DFT results

We ran GGA-PBE on the (11-20) Al1 O3 Sc1 surface (R3c) (film thickness 7.6 Å) and found that its electron affinity is 2.81 eV.
When a neutral Ge vacancy (next to 4 Si) in GeSi2 (P3m1) (36-atom cell) is calculated with r2SCAN meta-GGA, the calculated gap between filled and empty levels is 0.000 eV.
When In substituting for Sn (site 1 of 2) in Ge1 N8 Si3 Sn2 (Pm) (1 out of 4) is calculated with GGA-PBEsol, the substitution energy is 1.56 eV.
We ran GGA-PBE on the (110) surface of chalcopyrite AgInS2 (I-42d) (4.2 Å film) and found that its mean distance to the nearest neighbour is 2.436 Å, its distance between the film's outermost nuclei is 3.012 Å and its shortest distance between two atoms is 2.430 Å.
We ran GGA-PBE on the (110) K surface (Im-3m) (film thickness 14.9 Å) and found that its mean distance to the nearest neighbour is 4.521 Å, its distance between the film's outermost nuclei is 11.10 Å and its shortest distance between two atoms is 4.521 Å.
We ran TPSS on a neutral vacant Si site in willemite-II Si3N4 (28-site supercell) and found that its net spin moment of the cell is 4 μB and its largest spin moment on one atom is 0.463 μB.
When neutral antisite Se on the S sublattice (site 2 of 3) in a sheet of S1 Se1 Sn1 (27-atom supercell, referenced to the pure elements) is calculated with GGA-PBEsol, the formation energy is 0.15 eV.
Measurements on Ni1 Si1 (Pnma) find a volume of 12.10 Å³/atom (diffraction). When Ni1 Si1 (Pmmn) is calculated with AM05, the volume is 11.2 Å³ per atom.
When the (001) CsGaS2-mC16 surface (C2/c) (film thickness 13.8 Å) is calculated with SCAN (remark: doubtful: it includes the strain energy of another functional's geometry), the surface energy is 0.43 J/m².
When the (11-20) Fe1 Ni1 surface (P-6m2) (film thickness 6.2 Å) is calculated with GGA-PBE, the net magnetic moment is 1.79 μB per atom.
When neutral antisite Cd on the Zn sublattice in Cd1 Hg1 Te3 Zn1 (P3m1) (biaxially strained by -2.4% in the (0001) plane (ordered-cell indices), supercell of 24 atoms) is calculated with GGA-PBEsol, the mean outward shift of the defect site's first shell of neighbours is 0.129 Å and the largest shift of a host atom is 0.164 Å.
We ran GGA-PBEsol on the (100) matlockite-type BaFI surface (film thickness 4.6 Å) and found that its mean distance to the nearest neighbour is 2.844 Å, its distance between the film's outermost nuclei is 4.055 Å and its shortest distance between two atoms is 2.553 Å.
We ran HSE06@PBE on Ga2 In1 N3 (Imm2) and found that its calculated smallest direct gap is 1.615 eV.
When the (11-20) Cl1 I1 K2 surface (R-3m) (film thickness 9.1 Å) is calculated with WC, the calculated smallest direct gap is 4.040 eV.
We ran GGA-PBEsol on neutral antisite Al on the Sb sublattice (site 2 of 2) in Al2 As1 Ga2 P1 Sb2 (Pm) (32-atom supercell, referenced to the pure elements) (remark: doubtful: it includes the strain energy of another functional's geometry) and found that its formation energy is 1.89 eV.
We ran r2SCAN meta-GGA on a two-dimensional structure of Se4 V1 W1 and found that its largest spin moment on one atom is 0.889 μB.